First-principles data

SevenNet-0 (machine-learned potential) predicts that orthorhombic SnHgCu2Se2S2 [Fmm2] has a mean atomic volume of 24 A^3/atom.
rev-vdW-DF2 predicts that trigonal Ga2In4Te3Se3 [P3m1] has a mean atomic volume of 31 A^3/atom.
LDA predicts that orthorhombic Sn2MgSrSe4 [Cmmm] (-1.5% biaxial strain in the (100) plane) has a mean atomic volume of 24 A^3/atom.
PBEsol gives tetragonal InPd4Mn3 [I4/mmm] (at 2 GPa) (remark: not the ground state) a mean atomic volume of 15 A^3/atom.
HSE06 gives NiZnC6N6 [Fm-3m] a mean atomic volume of 20 A^3/atom.
HSE06 gives cubic TlIrNbLi [F-43m] a mean atomic volume of 16 A^3/atom.
TM predicts that hexagonal ZrMgTe2 [P63/mmc] (at 1 GPa) has a mean atomic volume of 24 A^3/atom.
HSE06 gives orthorhombic PdRb2BrCl2I [Amm2] a mean atomic volume of 37 A^3/atom.
r²SCAN gives rhombohedral Pb4GeS2Se3 [R-3m] a mean atomic volume of 27 A^3/atom.
When CO2 (Pa-3) is measured, the volume is 14.82 Å³/atom (150 K, diffraction). BEEF-vdW predicts that CO2 [Pa-3] has a mean atomic volume of 16 A^3/atom.
MEAM (force field) gives orthorhombic FeMn5 [Cmmm] a mean atomic volume of 12 A^3/atom.
PET-MAD-S 1.6 (machine-learned potential) predicts that orthorhombic AlB3N2P2 [Pmm2] has a mean atomic volume of 12 A^3/atom.
SevenNet-l3i5 (machine-learned potential) predicts that Cu4S [P-421c] (remark: doubtful) has a mean atomic volume of 13 A^3/atom.
PET-OMat-S (machine-learned potential) predicts that rhombohedral Ti3Te4 [R-3] (+2% biaxial strain in the (0001) plane) has a mean atomic volume of 29 A^3/atom.
r²SCAN+D3(BJ) predicts that tetragonal Ga5H9 [I4mm] (at 2 GPa) has a mean atomic volume of 13 A^3/atom.
r²SCAN predicts that orthorhombic Al3CuPtIr [Pmm2] has a mean atomic volume of 16 A^3/atom.
PET-OMat-S (machine-learned potential) predicts that UMo6S8 [R-3] (+3% biaxial strain in the (10-10) plane) has a mean atomic volume of 19 A^3/atom.
LDA gives B2 WMo [Pm-3m] (+2% biaxial strain in the (001) plane) a mean atomic volume of 16 A^3/atom.
Experiment gives CF4 (C2/c) a volume of 13.32 Å³/atom (diffraction). HSE06+D3 gives α-CF4 [C2/c] (remark: doubtful: two programs disagree under rVV10) a mean atomic volume of 13 A^3/atom.
r²SCAN gives trigonal ZnHgSeTe [P3m1] a mean atomic volume of 29 A^3/atom.
PET-OMAD-S (machine-learned potential) predicts that trigonal Al4Ga2P5As [P3m1] (-4.5% biaxial strain in the (0001) plane) has a mean atomic volume of 19 A^3/atom.
r²SCAN+D3(BJ) predicts that In2Ga2Te3Se3 [Cm] has a mean atomic volume of 29 A^3/atom.
When C2N2S2Se (Pnma) is measured, the volume is 20.37 Å³/atom (diffraction). rVV10 gives C2N2S2Se [Pnma] a mean atomic volume of 19 A^3/atom.
r²SCAN predicts that tetragonal BiGaCo2Nb2 [I-42d] has a mean atomic volume of 17 A^3/atom.
MACE-MPA-0 (machine-learned potential) predicts that trigonal Ni2Pt [P-3m1] has a mean atomic volume of 13 A^3/atom.
SOGGA predicts that hexagonal Pt2NiCo [P-6m2] has a mean atomic volume of 13 A^3/atom.
WC predicts that YCuO3 [Pm-3m] has a mean atomic volume of 10 A^3/atom.
PBEsol gives monoclinic Mg6Ba2Si2Ge [Cm] a mean atomic volume of 25 A^3/atom.
As measured, CaNiN (P42/mmc) has a volume of 14.98 Å³/atom (diffraction). r²SCAN predicts that tetragonal calcium nickel nitride [P4/mmm] has a mean atomic volume of 15 A^3/atom.
PBEsol predicts that triclinic Nb2TaCr2N5 [P1] has a mean atomic volume of 10 A^3/atom.
Experimentally, unstrained ZnPo (F-43m) has a volume of 31.39 Å³/atom (diffraction). SG4 gives wurtzite zinc polonide (+3% biaxial strain in the (0001) plane) a mean atomic volume of 32 A^3/atom.
PBEsol gives monoclinic NbAlLu2O7 [Cm] (+1.6% biaxial strain in the (001) plane) a mean atomic volume of 14 A^3/atom.